Simulation summary

formula  space group  system  functional  remark  ionization potential [eV]  lab value
Ga1 In1 S1 Se1  #186  two-dimensional crystal, thickness of 2 layers  HSE06@PBE  doubtful  6.39  -
baddeleyite-type TiO2  P21/c  (001) surface, 10.0 Å film  HSE06+D3(BJ)-ATM  -  8.72  TiO2 (P42/mnm): ionisation energy 7.36 eV (single crystal, (001) face, photoelectron spectroscopy)
O4 Si1 Sn1  #65  (010) surface, t_film = 9.7 Å  GGA-PBEsol  -  7.01  -
Ge2 Sc2 Se5  #164  two-dimensional crystal, 1-layer-thick film  rev-vdW-DF2  -  6.06  -
Ca2 Cl1 F3  #160  (112̄0) surface, t_film = 5.9 Å  WC  -  6.18  -
Si2GeN4  P21/m  (010) surface, 7.4 Å film  GGA-PBEsol  -  5.63  -
chalcopyrite cadmium tin arsenide  #122  (110) surface, t_film = 8.6 Å  PBE+D3  -  4.84  -
gallium aluminum phosphide GaAl₄P₅  #160  (112̄0) surface, t_film = 3.9 Å  r2SCAN meta-GGA  -  6.19  -
GaBSb2  R3m  (11-20) surface, 4.0 Å film  GGA-PBEsol  -  5.03  -
Bi1 Sb1 Se3  #8  two-dimensional crystal, 1-layer-thick film  PBE+D3  doubtful  5.80  -
Ge1 O4 Si1  #20  (110) surface, t_film = 14.9 Å  PW91  -  8.03  -
LiH  Fm-3m  (110) surface, 9.9 Å film  HSE06 hybrid DFT  -  4.92  -